## gray Se, +3% biaxial strain in the (0001) plane, other dimensions held
MACE-MPA-0+D3(BJ) (machine-learned potential) results
remark: without LO-TO splitting
highest-frequency Γ mode without LO–TO splitting: 215 cm^-1
expt.: unstrained Se (trigonal, P3121): highest zone-centre phonon 233 cm⁻¹ (vibrational spectroscopy)

## Na4SSe in P4/mmm, +1% biaxial strain in the (001) plane
r2SCAN+D3(BJ) results
remark: without LO-TO splitting
highest-frequency Γ mode without LO–TO splitting: 250 cm^-1

## TiNbCN in P4/mmm
MACE-MPA-0 (machine-learned potential) results
remark: without LO-TO splitting
highest-frequency Γ mode without LO–TO splitting: 531 cm^-1

## PtS2 in P-3m1, +1% uniaxial strain along [1-100]
PBE+D3(BJ) results
remark: without LO-TO splitting
highest-frequency Γ mode without LO–TO splitting: 332 cm^-1
expt.: PtS2 (P-3m1): highest zone-centre phonon 343 cm⁻¹ (film, Raman)